First-principles data

SCAN predicts that Zr2TaB6 (space group R-3m, no. 166) has an electronic density of states near the Fermi level (within about 0.4 eV) of 0.194 states/eV per atom.

GGA-PBEsol predicts that AlB2-type yttrium diboride has a bulk resistivity × MFP, directional mean of 11.24 10⁻¹⁶ Ω m², a ρ0λ within the basal plane of 10.19 10⁻¹⁶ Ω m², a ρ0λ along c of 14.18 10⁻¹⁶ Ω m², a polycrystalline Poisson's ratio ν (Hill average) of 0.145, a speed of sound (longitudinal, polycrystalline) of 8.654 km/s and a vt (polycrystal) of 5.575 km/s.

PET-OMAD-S (machine-learned potential) predicts that wurtzite cadmium telluride has an elastic stiffness c44 of 11.52 GPa, a polycrystalline Poisson's ratio ν (Hill average) of 0.354, a speed of sound (longitudinal, polycrystalline) of 3.153 km/s, a vt (polycrystal) of 1.498 km/s and a θD^el of 154.5 K. Measurements on CdTe (F-43m) find a Debye temperature of 160.8 K (from elastic constants, limit T to 0 K). Measurements on CdTe (zincblende, F-43m) find a Poisson's ratio of 0.41, a longitudinal speed of sound of 3.4 km/s (300 K) and a transverse speed of sound of 1.7 km/s (300 K).

PET-OMat-S (machine-learned potential) gives NbTa2CN2 (space group P-6m2) a formation energy of -0.9 eV/atom.

HSEsol gives TiSi2C3 (space group I-4m2, no. 119) a calculated direct band gap of 1.640 eV.

SCAN gives tiemannite (mercury selenide) a V/N of 29 Å³ per atom. When it is measured, the volume is 27.98 Å³/atom (diffraction).

GGA-PBEsol predicts that MgZnSe2 (space group P3m1) (-1% biaxial strain in the (0001) plane) has a vt (polycrystal) of 2.095 km/s and a θD^el of 243.6 K.

MS2 predicts that MoSiC2 (space group P6_3mc, no. 186) (remark: doubtful: it includes the strain energy of another functional's geometry) has a formation energy of 0.4 eV/atom.

PBE0@PBE predicts that KLiSe (space group P4/nmm) has a calculated band gap Eg of 4.3 eV.

GGA-PBEsol gives half-Heusler yttrium platinum antimonide (at a pressure of 0.5 GPa) a lowest Γ-point phonon frequency excluding acoustic modes (imaginary reported as negative) of 133.8 cm⁻¹, a directionally averaged lattice thermal conductivity κL at 300 K of 5.539 W/m-K and a direction-averaged lattice contribution to the thermal conductivity at 300 K with every element isotopically pure of 5.563 W/m-K.

GGA-PBEsol gives L12 scandium trialuminide (space group Pm-3m, no. 221) a crystal density of 3.094 g cm⁻³, an average nearest-neighbour interatomic distance of 2.880 angstrom, a cell length a of 4.073 angstrom and a mean Sc-site bond distance (CN = 12) of 2.880 angstrom. Experiment gives ScAl3 (Pm-3m) a density of 3.032 g/cm³ (X-ray density) and a = 4.1 Å (Cu3Au type).

GGA-PBEsol predicts that GaIn2P3 (space group P3m1) has a formation energy of -0.2 eV/atom.